Simulation summary

compound	symmetry	case	lab value	theory	remark	result
tetragonal Fe1 Mn1 Ni2	I4̄m2, No. 119	-	-	PBEsol	doubtful: it includes the strain energy of another functional's geometry	energy of formation 0.06 eV/atom
rhombohedral bismuth telluride	R3̄m, No. 166	ultrathin sheet, 3-layer-thick film	Bi2Te3 (rhombohedral tetradymite, R-3m): band gap 0.14 eV (film, 10 layers, 300 K, ARPES)	HSE06	-	computed band gap 0.76 eV
Mg4AsBr3Cl2	P-62m	Cu substituting for Mg (next to 2 As and 3 Br), 12.5% Cu	-	r²SCAN	-	largest spin moment on one atom 0.355 μB
cubic yttrium phosphide	Fm3̄m, No. 225	-	-	PBE+SOC	-	density of states within about 0.2 eV of the Fermi level 0.107 states/eV per atom
tetragonal dicobalt boride (1 0 1)	I4/mcm, No. 140	thickness t = 8.0 Å	-	PBEsol	-	density of states within about 0.2 eV of the Fermi level 1.204 states/eV per atom; spin polarisation near the Fermi level -57.32 %; largest spin moment on one atom 1.210 μB
tetragonal Co1 Sc2	I4/mcm, No. 140	-	-	PBE	-	computed band gap 0.00 eV
In2Al2P3As	R3m	Cd substituting for Al (next to 3 As and 1 P), 1 in 8	-	LDA	doubtful	net spin moment of the cell 0.001 μB; largest spin moment on one atom 0.000 μB
TiZrPTe2	-	neutral Ti vacancy in a sheet, 35-atom cell	-	PBEsol	doubtful	work function 5.15 eV
monoclinic Cd3 S1 Se2	Cc, No. 9	-	-	Stillinger-Weber (force field)	-	highest zone-centre vibration of the computed cell 356.1 cm⁻¹; energy of mixing from CdSe and CdS in the F-43m structure 3.133 meV/atom
Fe3CoPdNi	Amm2	(010) surface, 5.5 Å film	-	AM05	doubtful	density of states within about 0.2 eV of the Fermi level 1.146 states/eV per atom; spin polarisation near the Fermi level -62.48 %
umangite (Cu₃Se₂)	-	(1 0 0)-oriented surface, thickness t = 9.6 Å	-	SevenNet-0 (machine-learned potential)	-	surface energy 0.78 J/m2
silica	-	slab cut parallel to the (0001) plane, thickness ≈ 7 Å, S substituted for the outermost O	-	PBEsol	-	ionization energy 7.12 eV
Nb3CN2	Immm	(010) surface, 6.6 Å film	-	PET-OMat-S (machine-learned potential)	-	surface energy 1.06 J/m2
monoclinic Br1 Cu1 Te2 (0 1 0)	P2₁/c, No. 14	thickness t = 12.0 Å	bulk Br1 Cu1 Te2 (P21/c): optical gap 1.2 eV (single crystal, 298 K, spectral reflectance)	BLYP+D3(BJ)	-	computed smallest direct gap 0.241 eV
cubic Na3 Te3 Tl1	Pm3̄m, No. 221	-	-	PBEsol	-	shear modulus (Hill average) 5.00 GPa; Young's modulus (Hill average) 14.07 GPa; elastic constant C11 55.81 GPa; elastic constant C12 10.46 GPa; elastic constant C44 0.41 GPa; highest zone-centre vibration of the computed cell 170.7 cm⁻¹
trigonal Al1 Cu2 Ga1 O4	P3̄m1, No. 164	neutral Al vacancy defect (Vac(Al)), relative to the pure elements, supercell of 32 atoms	-	PBEsol	-	defect formation energy 9.58 eV
trigonal lanthanum yttrium oxide (112̄0)	P3̄m1, No. 164	thickness t = 3.8 Å	-	HSE06	-	electron affinity 1.24 eV
NiCu2	Immm	(100) surface, 3.7 Å film	-	PBEsol	-	net moment 0.15 μB/atom
alpha-HgI2	P42/nmc	sheet, 1 layer	-	PBE+D3(BJ)	-	ionization energy 6.13 eV
trigonal Ag1 Au1 Sn2 (101̄0)	P3̄m1, No. 164	thickness t = 3.7 Å	-	PET-MAD-S 1.6 (machine-learned potential)	-	surface energy 0.55 J/m2
tetragonal Al3 Cu1 Gd1	I4mm, No. 107	-	a = 4.141, c = 10.623 Å (single crystal, single-crystal X-ray diffraction)	PBEsol	-	lattice constant a 4.131 Å; lattice constant c 10.56 Å; density 5.562 g/cm³; mean distance to the nearest neighbour 2.514 Å; shortest distance between two atoms 2.326 Å
rhombohedral Pb8 S1 Se3 Te4	R3̄m, No. 166	-	-	MACE-MPA-0 (machine-learned potential)	-	elastic Debye temperature 172.5 K
α-zirconium	-	-	-	PBE	-	density of states within about 0.4 eV of the Fermi level 1.121 states/eV per atom
trigonal Al1 Ga1 N1 P1 (112̄0)	P3m1, No. 156	thickness t = 3.5 Å	-	r²SCAN	doubtful: it includes the strain energy of another functional's geometry	surface energy 0.46 J/m2